| formula | space group | system | theory | remark | result | lab value |
|---|---|---|---|---|---|---|
| ScInAl2N4 | P3m1 | -2% biaxial strain in the (10-10) plane | CHGNet 0.3.0 (machine-learned potential) | - | atomic volume 12.7 Å3/atom | - |
| GeBiSbTe₄ | - | nanosheet | HSE06@PBE | - | calculated band-gap energy 0.69 eV | - |
| Na$_{4}$BN$_{2}$Cl | P4/mmm | at the lattice parameters of Ag$_{4}$BN$_{2}$Cl | LDA | - | calculated band-gap energy 0.84 eV | - |
| Bi$_{2}$Se$_{2}$Te | - | two-dimensional structure | HSE06@PBE | - | VBM depth below vacuum 6.27 eV | - |
| MgAu$_{2}$SiO$_{4}$ | P$\bar{3}$m1 | - | r2SCAN | - | density of states N(E) averaged over approximately E$_{F}$ ± 0.2 eV 0.640 states/eV per atom | - |
| cubic perovskite BaNbO$_{3}$ | - | - | AM05 | - | density of states N(E) averaged over approximately E$_{F}$ ± 0.2 eV 0.245 states/eV per atom | - |
| ZrAlN$_{2}$ (zirconium aluminum nitride) | P$\bar{3}$m1 | - | SCAN | - | density of states N(E) averaged over approximately E$_{F}$ ± 0.2 eV 0.241 states/eV per atom | - |
| AlGaP$_{2}$ (aluminum gallium phosphide) | Pmm2 | - | PBEsol | - | E$_{rel}$ (reference: P$\bar{4}$m2 ordering, 22% unlike pairs) 1.286 meV atom⁻¹ | - |
| BaCo$_{2}$As$_{2}$ (barium cobalt arsenide) | I4/mmm | under biaxial strain of +4.5% in the (001) plane, other dimensions fixed | MACE-MPA-0 (machine-learned potential) | - | energy relative to the unstrained structure 40.17 meV atom⁻¹; avg. in-plane stress (+ = tension) 6.448 GPa | - |
| intermetallic TaAl | P4/mmm | uniaxial strain ε = -1% along [001] | PBEsol | - | unit-cell edge length a 2.811 Å; unit-cell edge length c 4.129 Å; density ρ 10.58 g/cm³; average nearest-neighbor distance ⟨d$_{NN}$⟩ 2.811 Å; minimum first-shell distance around Ta 2.811 Å; distance from tantalum to the furthest atom in its first coordination sphere 2.866 Å | - |
| Zr$_{2}$S$_{3}$Se | Cm | - | LDA | doubtful: the gap is so narrow that the bands may be crossed or inverted | calculated band-gap energy 0.06 eV | - |
| LaCu2 | P6/mmm | -1.5% biaxial strain in the (11-20) plane | PBEsol | - | atomic volume 19.5 Å3/atom | unstrained LaCu2 (P6/mmm): volume 20.81 Å³/atom (diffraction) |
| wurtzite AlP | P6$_{3}$mc | under biaxial strain of -3.6% in the (11$\bar{2}$0) plane, other dimensions fixed | GFN1-xTB (tight binding) | without LO-TO splitting | ω$_{max}$(Γ) 425 1/cm | - |
| W$_{3}$NbS$_{4}$Te$_{4}$ | Pm | (010) plane strained biaxially by -2.4% | r2SCAN+rVV10 | - | density of states N(E) averaged over approximately E$_{F}$ ± 0.4 eV 0.307 states/eV per atom | - |
| intermetallic Fe$_{2}$Co$_{3}$Ni$_{3}$ | P$\bar{4}$m2 | - | LDA | - | magnetic moment 1.46 μB per atom | - |
| antiperovskite Mn$_{3}$PdN | - | - | r2SCAN | not the ground state | magnetic moment 2.28 μB per atom | - |
| SnPbSeTe | R3m | - | HSE06 | - | calculated E$_{g}$ (direct) 0.503 eV | - |
| nitratine (NaNO$_{3}$) | - | (0001) plane strained biaxially by -1.2% | PBEsol | - | strain along the (0001) plane normal 1.476 % | - |
| orthorhombic SrZrO$_{3}$ | Pnma | uniaxial strain ε = -1.5% along [010] | PBEsol | - | calculated E$_{g}$ (direct) 3.813 eV | - |
| fcc Ag | - | uniaxial strain ε = +1% along [001] | revPBE+D3(BJ) | - | density of states N(E) averaged over approximately E$_{F}$ ± 0.2 eV 0.257 states/eV per atom; average electron speed at the Fermi level 14.48 10⁵ m/s; energy relative to the unstrained structure 0.051 meV atom⁻¹; uniaxial stress (tension positive) 0.409 GPa | - |
| cesium tetrachloroplatinate (Cs₂PtCl₄) | P4/mmm | - | HSE06@PBE | - | calculated E$_{g}$ (direct) 3.619 eV | - |
| NaLiB$_{2}$F$_{8}$ | Amm2 | (010) plane strained biaxially by +1% | PBEsol | - | calculated E$_{g}$ (direct) 8.279 eV | - |
| MgMnF$_{4}$ (magnesium manganese fluoride) | Cmmm | uniaxial strain ε = +1% along [010] | BLYP+U | - | largest local spin magnetic moment μ$_{spin}$ 4.693 μ_B | - |
| NbWMoSi$_{6}$ (niobium tungsten molybdenum silicide) | Imm2 | P = 2 GPa | r2SCAN | - | density of states N(E) averaged over approximately E$_{F}$ ± 0.2 eV 0.233 states/eV per atom | - |